1. cubic Cl6 Rb3 Sc1 [No. 225]: AM05 mean atomic volume 34.7 Å³ per atom; vs measured: volume = 30.52 Å³/atom (293 K, diffraction)
2. tetragonal Cu1 H3 K1 [No. 140]: DFT-r2SCAN mean atomic volume 11.6 Å³ per atom
3. hexagonal CaGe₂ (calcium digermanide) [No. 186]: MACE-MPA-0 (machine-learned potential) mean atomic volume 23.7 Å³ per atom
4. monoclinic Cd2 S1 Se1 [No. 8]: DFT-r2SCAN mean atomic volume 27.2 Å³ per atom
5. monoclinic Al2 Ga3 In1 Sb6 [No. 8]: PET-OMat-S (machine-learned potential) mean atomic volume 24.9 Å³ per atom
6. orthorhombic Hf1 Si4 Ta3 [No. 47], at 20 GPa: PET-OMAD-S (machine-learned potential) mean atomic volume 14.3 Å³ per atom
7. rhombohedral Cd1 Ga1 In1 O4 [No. 160], at 7.5 GPa: PET-OMAD-S (machine-learned potential) mean atomic volume 12.2 Å³ per atom
8. monoclinic Hf1 O8 Sn3 [No. 12]: PET-OMat-S (machine-learned potential) mean atomic volume 12.7 Å³ per atom
9. orthorhombic Fe1 Mn1 Ni2 [No. 47]: DFT-PBEsol (remark: not the ground state) mean atomic volume 10.6 Å³ per atom
10. Fe3TlTe3 [P63/m], +2% uniaxial strain along [0001]: DFT-PBEsol mean atomic volume 21.8 Å³ per atom; vs measured: unstrained Fe3TlTe3 (P63/m): volume = 22.84 Å³/atom (diffraction)
11. beta-quartz silicon(IV) oxide, (0001) in-plane biaxial strain of -3%: PBE+D3(BJ) mean atomic volume 13.4 Å³ per atom; vs measured: unstrained SiO2 (P6222): volume = 13.23 Å³/atom (diffraction)
12. tetragonal Cd2 Te3 Zn1 [No. 119]: PBE+D3(BJ) mean atomic volume 32.9 Å³ per atom